First-principles data

## AcCd2BiO6 (No. 146), R3 configuration, 50% heteroatomic pairs
GGA-PBEsol results
volume: 14.5 Å^3/atom

## Mo2CrRuN4 (No. 164)
HSE12s results
volume: 9.4 Å^3/atom

## SrCaFeGeO6 (No. 129)
r²SCAN results
volume: 10.9 Å^3/atom

## Zr4V4SiGe3 (No. 6)
r²SCAN results
volume: 16.7 Å^3/atom

## CaF2 (Fm-3m), -0.5% uniaxial strain along [111]
r²SCAN results
volume: 13.4 Å^3/atom
lab value: unstrained CaF2 (Fm-3m): volume 13.50 Å³/atom (100 K, diffraction)

## Ag2NiAu (No. 123), under 6 GPa pressure
TPSS results
volume: 14.9 Å^3/atom

## Ag5Li3 (No. 123), -0.5% (110) biaxial strain
PET-MAD-S 1.6 (machine-learned potential) results
volume: 17.6 Å^3/atom

## Ga2Al4N3As3 (No. 8)
r²SCAN results
volume: 16.0 Å^3/atom

## CoPtNi (No. 156), -1.5% (11-20) biaxial strain
GGA-PBEsol results
volume: 12.1 Å^3/atom

## MnCoPd2Ni2 (No. 10), uniaxial strain ∥ [010]: +1.5%
PET-OMat-S (machine-learned potential) results
volume: 12.9 Å^3/atom

## Cd3PtGa3Ge2 (No. 189), under 3 GPa pressure
LAK results
volume: 19.3 Å^3/atom

## Pr2O3 (No. 164)
GGA-PBEsol results
volume: 14.5 Å^3/atom
lab value: Pr2O3 (P321): volume 15.40 Å³/atom (diffraction)

## LuSe3 (No. 63)
rev-vdW-DF2 results
volume: 22.4 Å^3/atom

## HgScAlSe2Te2 (C2)
r²SCAN results
volume: 31.5 Å^3/atom

## A15 Cr3Ge, -3% (111) biaxial strain
r²SCAN results
volume: 11.3 Å^3/atom

## K2PdTe2 (No. 36)
r²SCAN results
volume: 33.8 Å^3/atom

## fcc Kr
r2SCAN+D3(BJ) results
volume: 46.3 Å^3/atom

## FeCo2Ni2 (No. 160), -0.75% (0001) biaxial strain
HSE results
remark: doubtful
volume: 11.7 Å^3/atom

## Sn4S3Te (Cmmm)
r²SCAN results
volume: 26.5 Å^3/atom

## C5H5FIN (No. 11), under 4.5 GPa pressure
PET-OMAD-S+D3(BJ) (machine-learned potential) results
volume: 10.0 Å^3/atom

## MgZnS2 (P-4m2), -0.75% biaxial strain in the (001) plane
vdW-DF3-opt2 results
volume: 21.0 Å^3/atom

## Hf3VMoC5 (No. 8)
HSE results
volume: 11.2 Å^3/atom

## VMnAl2 (No. 123), +3% (001) biaxial strain
SevenNet-0 (machine-learned potential) results
volume: 13.9 Å^3/atom

## Rb4ZnCdGeSn (No. 8), Cm configuration, 67% heteroatomic pairs
r²SCAN results
volume: 38.5 Å^3/atom